Computed values

DFT (PBEsol) predicts that orthorhombic CrMnAs2 [Pmn21, no. 31] has a ΔHf of -0.27 eV/atom. HSE06 hybrid DFT gives tetragonal lead metastannate (PbSnO3) [P4/mbm, no. 127] a calculated smallest valence-to-conduction band gap at the same k-point of 3.808 eV and a median ħω of optical transitions of 7.813 eV. When PbSnO3 (Fd-3m) is measured, the band gap is 2.8 eV (powder, UV-vis diffuse reflectance).